Simulation summary

[GGA-PBE] In1 Te1, two-dimensional (2D) nanosheet: average in-plane Young's modulus of the sheet = 39.90 N/m
[LDA] Se4 Sn3 Te2 in P-3m1, no. 164: mean density of states in a window of roughly ±0.2 eV centred on EF = 0.291 states/eV per atom
[GGA-PBE] Pb1 Sn1 Te2 in R-3m, no. 166: mean atomic volume = 34.2 Å³/atom
[PBE0@PBE] CdPbO2 in P4mm, on the lattice of MgPbO2: theoretical Eg^dir = 2.542 eV
[GGA-PBE] Si4 Ta1 Ti3 in Pmmm, no. 47, uniaxial strain ∥ [100]: -1.6%: mean density of states in a window of roughly ±0.2 eV centred on EF = 0.568 states/eV per atom
[GGA-PBEsol] Tl in Fm-3m, no. 225, +1.5% shear, axes [001] and [110]: mean density of states in a window of roughly ±0.2 eV centred on EF = 0.526 states/eV per atom, mean Fermi velocity ⟨vF⟩ = 11.82 10⁵ m/s, strain energy per atom = 0.311 meV atom⁻¹, stress in shear = 0.133 GPa
[GGA-PBEsol] ordered Hf0.5Zr0.5O2 in P21/m, no. 11, uniaxial strain ∥ [100]: -1%: electron effective mass = 0.79 m_0
[rigid-ion Morse (force field)] BaCaTi2O6 in P4/mmm, P4/mmm order with 67% unlike pairs: configurational energy (Fm-3m ordering taken as zero) = -9.881 meV atom⁻¹
[GGA-PBE] ordered NiGe0.5Si0.5 in P21/m, no. 11, uniaxial strain ∥ [010]: +2%: cell length a = 5.256 Å, b lattice parameter = 3.473 Å, c lattice constant = 5.714 Å, calculated density = 6.944 g/cc, average nearest-neighbor distance ⟨dNN⟩ = 2.318 Å, smallest first-neighbour distance of silicon = 2.286 Å
[SevenNet-0 (machine-learned potential)] Cd1 S4 Sn3 in C2/m, no. 12 (remark: doubtful: it includes the strain energy of another functional's geometry): formation enthalpy = -0.41 eV atom⁻¹
[rSCAN] NbOTe in Pmn21, at 20 GPa: mean density of states in a window of roughly ±0.2 eV centred on EF = 0.509 states/eV per atom
[GGA-PBE] ordered Ge0.5Si0.5O2 in C2, no. 5: theoretical band gap Eg = 4.36 eV
[GGA-PBEsol] Mn1 Pb2 S3 in C2/m, no. 12, +1.6% biaxial strain parallel to (100), zero out-of-plane strain: largest on-site spin moment = 4.211 μB, strain energy per atom = 5.174 meV atom⁻¹, direction-averaged in-plane stress σip (positive for tension) = 2.269 GPa
[LDA] Mg3ZnO4 in P-6m2: formation enthalpy = -2.72 eV atom⁻¹
[revPBE] HgAs2O6 in P-31m: lowest Γ-point phonon frequency excluding acoustic modes (imaginary reported as negative) = 87.10 cm-1
[PET-OMAD-S (machine-learned potential)] Ga1 N1: GH = 102.4 GPa, modulus of elasticity (Hill average) = 258.8 GPa, elastic tensor component C11 = 333.5 GPa, elastic tensor component C12 = 130.2 GPa, elastic tensor component C13 = 86.34 GPa, elastic tensor component C33 = 366.9 GPa [experimental value: shear modulus 120 GPa (isotropic average), Young's modulus 295 GPa (nanoindentation), C11 360.7 GPa (wurtzite, 0 K, antenna-transmission acoustic resonance), C12 145 GPa (298 K), C13 106 GPa (single crystal, 300 K), C33 398 GPa (single crystal, 300 K)]
[GGA-PBEsol] F6 Na1 P1 in Fm-3m, no. 225: calculated density = 2.313 g/cc, average nearest-neighbor distance ⟨dNN⟩ = 1.705 Å, cell length a = 7.843 Å, average P-site bond length (6 nearest neighbors) = 1.620 Å [experimental value: density 2.369 g/cm³ (298 K), a = 7.614 Å (single crystal, single-crystal X-ray diffraction)]
[GGA-PBE] zinc-blende SnC in F-43m, at 12 GPa: mean atomic volume = 15.2 Å³/atom
[GGA-PBEsol] Ba3Ti2SnO9 in Pmm2, +1.5% uniaxial strain along [010]: strain energy per atom = 2.022 meV atom⁻¹, axial stress under uniaxial loading (tensile positive) = 3.387 GPa
[GGA-PBE] ordered Ta0.5Nb0.5N in C2/m, no. 12, ε_biax = -3% in the (001) plane: mean density of states in a window of roughly ±0.2 eV centred on EF = 0.178 states/eV per atom, strain energy per atom = 42.68 meV atom⁻¹, direction-averaged in-plane stress σip (positive for tension) = -22.36 GPa
[MACE-MPA-0 (machine-learned potential)] Ag4 O1 S1 in P-43m, no. 215: mean atomic volume = 22.5 Å³/atom
[PW91] Fe3 Ga1 Ta2 in P63/mmc, no. 194 (remark: doubtful: it includes the strain energy of another functional's geometry): formation enthalpy = -0.24 eV atom⁻¹
[GGA-PBE] ordered Sn0.25Si0.75O2 in C2, no. 5: formation enthalpy = -2.43 eV atom⁻¹
[PET-MAD-S 1.6 (machine-learned potential)] C1 N2 V1 W2 in Cm, no. 8, ε_biax = +3% in the (010) plane: mean atomic volume = 10.2 Å³/atom